First-principles data

chernovite-(Y) (YAsO4), under uniaxial strain of -0.8% in the [100] direction by PET-MAD-S 1.6+D3(BJ) (machine-learned potential) → average volume per atom 13 Å3/atom; vs measured: unstrained YAsO4 (I41/amd): volume = 12.40 Å³/atom (diffraction)